First-principles data

Formula	Symmetry	Case	Method	Result	lab value
OsTa2B2	P4/mnc, #128	-	PBE	enthalpy of formation -0.65 eV/atom	-
Gd3GaC3	Pmma	-	r2SCAN	volume per atom 18.3 A^3/atom	-
Zn3Lu	Cmcm, #63	-	r2SCAN	crystal density 8.90 g/cm^3; energy relative to the most stable decomposition products 52 meV atom⁻¹; E_coh 2.51 eV/atom; total DOS at the Fermi energy 0.36 per eV per atom	-
WICl2	Fdd2, #43	-	r2SCAN+U	max. AM spin splitting 0.16 eV; average altermagnetic spin splitting 0.034 eV; E(lowest non-altermagnetic order) − E(lowest altermagnetic order) 0.3 meV per magnetic atom	-
IrOs3Ce2	P63/mmc, #194	-	PBE	bulk modulus K 201 GPa	-
Sn6FeMgO8	C2/m, #12	ISPIN = 1	r2SCAN+rVV10	volume per atom 14.9 A^3/atom	-
KNb3O6	P6322	-	r2SCAN+rVV10	maximum local magnetic moment 0.22 μ_B; Js 0.00 T; energy change from FM to the most stable non-FM ordering -47 meV per magnetic atom	-
RhUC2	Pmmn, #59	ISPIN = 1	r2SCAN	crystal density 12.27 g/cm^3; E_coh 6.65 eV/atom; total DOS at the Fermi energy 0.962 per eV per atom	-
ZnBr2	R-3m	-	r2SCAN+rVV10	volume per atom 25.0 A^3/atom	ZnBr2 (I41/acd): volume = 29.42 Å³/atom (diffraction)
TiCuSr2O5	P4/mmm, #123	-	r2SCAN	maximum local magnetic moment 0.61 μ_B; Js 0.00 T; energy change from FM to the most stable non-FM ordering -33 meV per magnetic atom	-
CsSi	C2/c, #15	-	DD-RSH-CAM with spin-orbit coupling	calculated bandgap 2.53 eV	-
Mo4CoSiB2	I4/mcm	-	r2SCAN	total DOS at the Fermi energy 0.67 per eV per atom	-